DFT results

## C₂InScZn [P-4m2, No. 115]
MACE-MPA-0 (machine-learned potential) results
remark: without LO-TO splitting
highest phonon wavenumber at q = 0 (without LO–TO splitting): 486 1/cm

## CaNb₂O₆Pb [P4mm, No. 99]
SevenNet-l3i5 (machine-learned potential) results
remark: without LO-TO splitting
highest phonon wavenumber at q = 0 (without LO–TO splitting): 636 1/cm

## marshite (CuI), at 4 GPa
GGA-PBE results
remark: without LO-TO splitting
highest phonon wavenumber at q = 0 (without LO–TO splitting): 155 1/cm
experiment: CuI (zinc blende (gamma), F-43m) at ambient pressure: highest zone-centre phonon 133.3 cm⁻¹ (single crystal, 10 K, first-order Raman scattering)

## AsGaInSb [P3m1, No. 156], [0001]–[1-100] shear strain: +3%
LDA results
remark: without LO-TO splitting
highest phonon wavenumber at q = 0 (without LO–TO splitting): 246 1/cm

## CuIr [Pm-3m, No. 221]
SevenNet-l3i5 (machine-learned potential) results
remark: without LO-TO splitting
highest phonon wavenumber at q = 0 (without LO–TO splitting): 200 1/cm

## AsGa [P6₃/mmc, No. 194]
r²SCAN results
remark: without LO-TO splitting
highest phonon wavenumber at q = 0 (without LO–TO splitting): 161 1/cm
experiment: AsGa (F-43m): highest zone-centre phonon 267.5 cm⁻¹ (zone-centre TO phonon)

## FeMnNi [P3m1, No. 156]
PET-OMat-S (machine-learned potential) results
remark: without LO-TO splitting
highest phonon wavenumber at q = 0 (without LO–TO splitting): 265 1/cm

## Mg2HgZn3S6 [P3m1]
MACE-MPA-0+D3(BJ) (machine-learned potential) results
remark: without LO-TO splitting
highest phonon wavenumber at q = 0 (without LO–TO splitting): 381 1/cm

## AgO₂Y [R-3m, No. 166]
GGA-PBE results
remark: without LO-TO splitting
highest phonon wavenumber at q = 0 (without LO–TO splitting): 448 1/cm

## AlAs₄Ga₃ [P-4m2, No. 115], -1% (001) biaxial strain
GGA-PBEsol results
remark: without LO-TO splitting
highest phonon wavenumber at q = 0 (without LO–TO splitting): 382 1/cm

## AsBaPZn₂ [P3m1, No. 156]
GGA-PBEsol results
remark: without LO-TO splitting
highest phonon wavenumber at q = 0 (without LO–TO splitting): 255 1/cm

## Al₂CuNi [Imm2, No. 44]
PET-OMat-S (machine-learned potential) results
remark: without LO-TO splitting
highest phonon wavenumber at q = 0 (without LO–TO splitting): 379 1/cm

## Ta₂Zr₃ [P3m1, No. 156]
PET-OMAD-S (machine-learned potential) results
remark: without LO-TO splitting
highest phonon wavenumber at q = 0 (without LO–TO splitting): 185 1/cm

## S₄TaW, nanosheet, ε_biax = +3.6% in plane
r²SCAN results
remark: without LO-TO splitting
highest phonon wavenumber at q = 0 (without LO–TO splitting): 397 1/cm

## rock salt BrCs [Fm-3m, No. 225], -4.5% biaxial strain in (001), no Poisson relaxation
MACE-MPA-0 (machine-learned potential) results
remark: without LO-TO splitting
highest phonon wavenumber at q = 0 (without LO–TO splitting): 100 1/cm
experiment: unstrained BrCs (Pm-3m): highest zone-centre phonon 76.39 cm⁻¹ (measured phonon dispersion)

## Cd₂SSe [P-4m2, No. 115], -3% (001) biaxial strain
vdW-DF-cx results
remark: without LO-TO splitting
highest phonon wavenumber at q = 0 (without LO–TO splitting): 263 1/cm

## marcasite-type RuAs2 [Pnnm], +0.75% uniaxial strain along [010]
GGA-PBE results
remark: without LO-TO splitting
highest phonon wavenumber at q = 0 (without LO–TO splitting): 289 1/cm

## AlBaHSi [P3m1, No. 156]
GGA-PBE results
remark: without LO-TO splitting
highest phonon wavenumber at q = 0 (without LO–TO splitting): 1260 1/cm

## Nb₂RuSi₄Zr [Pm, No. 6]
PET-OMAD-S (machine-learned potential) results
remark: without LO-TO splitting
highest phonon wavenumber at q = 0 (without LO–TO splitting): 421 1/cm

## Cd2HgTe3 [I-4m2], -2.4% biaxial strain in the (001) plane
r²SCAN results
remark: without LO-TO splitting
highest phonon wavenumber at q = 0 (without LO–TO splitting): 154 1/cm

## F₂V [P4₂/mnm, No. 136], +1% biaxial strain in (001), no Poisson relaxation
MACE-MPA-0 (machine-learned potential) results
remark: without LO-TO splitting
highest phonon wavenumber at q = 0 (without LO–TO splitting): 415 1/cm

## GeO₄Si [Cmmm, No. 65]
GGA-PBE results
remark: without LO-TO splitting
highest phonon wavenumber at q = 0 (without LO–TO splitting): 846 1/cm

## Cu₃In₃Sb₂ [Pmm2, No. 25]
PET-OMat-S (machine-learned potential) results
remark: without LO-TO splitting
highest phonon wavenumber at q = 0 (without LO–TO splitting): 212 1/cm

## anatase HfO₂ [I4₁/amd, No. 141]
GGA-PBEsol results
remark: without LO-TO splitting
highest phonon wavenumber at q = 0 (without LO–TO splitting): 656 1/cm
experiment: HfO2 (monoclinic, P21/c): highest zone-centre phonon 774 cm⁻¹ (highest Raman-active mode, Raman spectroscopy)

## Al₂NiRh [P4/mmm, No. 123], -3.6% (001) biaxial strain
PET-OMat-S (machine-learned potential) results
remark: without LO-TO splitting
highest phonon wavenumber at q = 0 (without LO–TO splitting): 362 1/cm

## F₄KY [R-3m, No. 166]
GGA-PBE results
remark: without LO-TO splitting
highest phonon wavenumber at q = 0 (without LO–TO splitting): 434 1/cm

## Cu3Au-type Ag₃Au
GGA-PBEsol results
remark: without LO-TO splitting
highest phonon wavenumber at q = 0 (without LO–TO splitting): 172 1/cm

## InTe [P-6m2, No. 187]
PBE+D4 results
remark: without LO-TO splitting
highest phonon wavenumber at q = 0 (without LO–TO splitting): 204 1/cm

## Mg2AsBr [R3m]
PET-OMat-S (machine-learned potential) results
remark: without LO-TO splitting
highest phonon wavenumber at q = 0 (without LO–TO splitting): 332 1/cm

## TiAl [P-6m2]
PET-OMat-S (machine-learned potential) results
remark: without LO-TO splitting
highest phonon wavenumber at q = 0 (without LO–TO splitting): 352 1/cm

## InAlN2 [P3m1], +1.6% biaxial strain in the (0001) plane
CHGNet 0.3.0+D3(BJ) (machine-learned potential) results
remark: without LO-TO splitting
highest phonon wavenumber at q = 0 (without LO–TO splitting): 661 1/cm

## trirutile F₆Li₂Ti, -1.5% (001) biaxial strain
GGA-PBEsol results
remark: without LO-TO splitting
highest phonon wavenumber at q = 0 (without LO–TO splitting): 699 1/cm